BaHg2CdS4 in I222 / HSE06 hybrid DFT / calculated minimum direct band gap 2.74 eV
RbKZrO3 in Cc / r²SCAN+rVV10 / calculated minimum direct band gap 4.33 eV
tetragonal MoBaO$_4$ / r2SCAN meta-GGA / calculated minimum direct band gap 4.51 eV [experiment: optical gap 4.47 eV (scheelite, powder, ball-milled 30 min at 850 rpm, crystallite size 27 nm, UV-Vis absorption)]
Ga$_2$I$_3$ in P2$_1$/c / HSE06+D3 / calculated minimum direct band gap 3.13 eV / ρ$_{calc}$ 4.79 g/cm3 / ΔE vs. competing phases -11 meV/atom
AcN in Fm$\bar{3}$m / HSE06 hybrid DFT / calculated minimum direct band gap 0.51 eV
PbSrO$_2$F$_2$ in P$\bar{4}$m2 / r2SCAN meta-GGA / calculated minimum direct band gap 0.96 eV
GaP / HSE06 hybrid DFT / calculated minimum direct band gap 2.72 eV / ρ$_{calc}$ 4.09 g/cm3 / ΔE vs. competing phases -453 meV/atom [experiment: smallest direct gap 2.78 eV (298 K, at zone centre), density 4.138 g/cm³ (cubic, 300 K)]
delafossite AgInO2 in R-3m / r²SCAN+rVV10 / calculated minimum direct band gap 1.51 eV [experiment: smallest direct gap 3.0 eV (3-layer polytype, powder, diffuse reflectance)]
SnS in P2$_1$3 / HSE06 hybrid DFT / calculated minimum direct band gap 2.28 eV [experiment: SnS (α, orthorhombic): smallest direct gap 1.3 eV]
calcite-type GaBO3 in R-3c / HSE06 hybrid DFT / calculated minimum direct band gap 6.26 eV
NaLi2Sb in Fm-3m / HSE06 hybrid DFT / calculated minimum direct band gap 2.47 eV
PdNiO$_4$ in Fdd2 / HSE06 hybrid DFT / calculated minimum direct band gap 1.31 eV
In$_3$KCl$_4$ in P2$_1$/m / r²SCAN+rVV10 / calculated minimum direct band gap 1.51 eV
Mg$_3$Li$_2$S$_4$ in R$\bar{3}$m / HSE06 hybrid DFT / calculated minimum direct band gap 4.72 eV
Ba$_2$Si$_5$N$_8$ in Pmn2$_1$ / HSE06 hybrid DFT / calculated minimum direct band gap 4.13 eV [experiment: optical gap 4.0 eV (reflection spectrum)]
Ca3PF3 in Pm-3m / HSE06 hybrid DFT / calculated minimum direct band gap 3.42 eV
Na$_4$CO$_4$ in C2/c / HSE06 hybrid DFT / calculated minimum direct band gap 4.92 eV
CdI$_2$ in R$\bar{3}$m / HSE06 hybrid DFT / calculated minimum direct band gap 3.39 eV [experiment: CdI2 (P63mc): smallest direct gap 3.8 eV (at an unstated temperature, by optical reflectivity, on a single crystal)]
WLiCsO$_4$ in Cc / r2SCAN meta-GGA / calculated minimum direct band gap 5.32 eV
anosovite-type Ta$_3$N$_5$ / r²SCAN+rVV10 / calculated minimum direct band gap 1.83 eV
Y$_2$O$_2$Te in I4/mmm / HSE06 hybrid DFT / calculated minimum direct band gap 3.04 eV / ρ$_{calc}$ 5.88 g/cm3 / ΔE vs. competing phases -102 meV/atom
TaLaO$_2$F$_4$ in C2/m / r²SCAN+rVV10 / calculated minimum direct band gap 3.71 eV
BaPbB$_2$O$_6$ in R$\bar{3}$ / HSE06 hybrid DFT / calculated minimum direct band gap 4.17 eV
GaBa$_2$SbO$_6$ in Fm$\bar{3}$m / HSE06 hybrid DFT / calculated minimum direct band gap 2.26 eV
Ba2SiSe4 in P21/m / HSE06 hybrid DFT / calculated minimum direct band gap 3.25 eV
cubic CsSrCl3 in Pm-3m / HSE06 hybrid DFT / calculated minimum direct band gap 6.53 eV
CuAsF6 in R-3 / r2SCAN meta-GGA / calculated minimum direct band gap 0.11 eV
In$_2$CaTe$_4$ in Cccm / HSE06 hybrid DFT / calculated minimum direct band gap 1.82 eV
Be$_4$LaKN$_4$ in I4/mcm / HSE06 hybrid DFT / calculated minimum direct band gap 2.95 eV
PbLi$_2$F$_6$ in P$\bar{3}$1m / HSE06 hybrid DFT / calculated minimum direct band gap 5.42 eV
Al$_{11}$AcSiO$_{17}$N$_2$ in P6$_3$mc / HSE06 hybrid DFT / calculated minimum direct band gap 6.00 eV
CaAl2ThO6 in P21/m / r2SCAN meta-GGA / calculated minimum direct band gap 5.05 eV